Simulation summary

Hf7O30W6 (P3) by vdW-DF3-opt1 -> volume 13.6 Å³ per atom
Sb4Se3 (R-3m), -1.5% biaxial strain in the (0001) plane by rev-vdW-DF2 -> theoretical Eg 0.00 eV
Li8Cu (I4/mmm), +2% biaxial strain in the (100) plane by HSE06 -> density of states within about 0.2 eV of the Fermi energy 0.380 states/eV per atom
Cd2Co2La4Zn (Pm), (001) biaxial strain, ε = -1.5% by r²SCAN -> theoretical Eg 0.00 eV
Ni7Sn (P-6m2) by PBEsol+SOC -> total magnetic moment per atom 0.29 μB per atom
AgS2TaO7 (Cmcm), +1.6% biaxial strain in the (100) plane, other dimensions held by LAK -> theoretical Eg 2.78 eV
Cu4La4O4SSe3 (P4mm), ε_[110] = -0.8%, uniaxial by r²SCAN -> electron band mass 0.58 m₀
AlInMgO6Sn (R3) by r²SCAN (remark: doubtful) -> direction-averaged hole mass mh (harmonic mean) 1.748 m₀
SZr (P4/nmm), (110) biaxial strain, ε = -1.5% by vdW-DF3-opt2 -> density of states within about 0.2 eV of the Fermi energy 0.656 states/eV per atom, average Fermi velocity 4.985 10⁵ m/s, energy difference ΔE with respect to the unstrained lattice 9.042 meV per atom, average in-plane stress (σxx + σyy)/2 (tensile > 0) -5.500 GPa
PbRh4Sc2Zn (R-3m) by PET-OMat-S (machine-learned potential) (remark: without LO-TO splitting) -> highest optical phonon frequency at Γ 235 cm^-1
Eu2GeN2O2 (P-3m1) by SevenNet-0 (machine-learned potential) -> bulk elastic modulus 85 GPa
CsPdRbSe2 (C2/m), C2/m chemical order, 43% hetero-pairs by r²SCAN -> formation enthalpy -1.05 eV atom⁻¹
cubic CsPbBr3 (Pm-3m), -3% uniaxial strain along [001] by r²SCAN -> theoretical Eg 1.84 eV
Au2In2S3Te (C2) by HSE06 -> theoretical Eg 1.61 eV
bcc Hf by LDA -> density of states within about 0.2 eV of the Fermi energy 1.870 states/eV per atom, average Fermi velocity 4.006 10⁵ m/s
SeSr2Te (P4/mmm) by r2SCAN+rVV10 -> volume 30.5 Å³ per atom
δ-HfN by vdW-DF -> volume 12.1 Å³ per atom [lab value: volume 11.53 Å³/atom (diffraction)]
Pd2CuIn (P4/mmm), +2% biaxial strain in the (110) plane by PET-OMat-S (machine-learned potential) -> volume 16.0 Å³ per atom
OZn, shear strain of +2.25% between the [11-20] and [1-100] directions by HSE06 -> theoretical minimum direct band gap 2.445 eV, direction-averaged hole mass mh (harmonic mean) 0.758 m₀, energy difference ΔE with respect to the unstrained lattice 0.880 meV per atom, shear stress component 1.024 GPa [lab value: unstrained OZn (P63mc): band gap 3.44 eV (0 K), hole mass 0.59 m_e (overall value)]
La6LuSe8 (Fm-3m) by r²SCAN -> density of states within about 0.4 eV of the Fermi energy 0.476 states/eV per atom, modulus of rigidity (Hill average) 34.59 GPa, aggregate Young's modulus Y (VRH) 87.72 GPa, elastic stiffness c11 151.5 GPa, elastic stiffness c12 18.86 GPa, elastic stiffness c44 21.67 GPa
Nb3MoN4 (P-6m2), +1.5% biaxial strain in the (0001) plane by rSCAN -> density of states within about 0.2 eV of the Fermi energy 0.296 states/eV per atom, energy difference ΔE with respect to the unstrained lattice 10.12 meV per atom, average in-plane stress (σxx + σyy)/2 (tensile > 0) 10.33 GPa
Cl6KRbTi (I-4) by PET-OMAD-S+D3(BJ) (machine-learned potential) -> formation enthalpy -1.96 eV atom⁻¹
Os4Pt5 (I4/mmm) by AM05 -> theoretical Eg 0.00 eV
Ti5Ga (Cmmm) by r²SCAN -> density of states within about 0.2 eV of the Fermi energy 1.145 states/eV per atom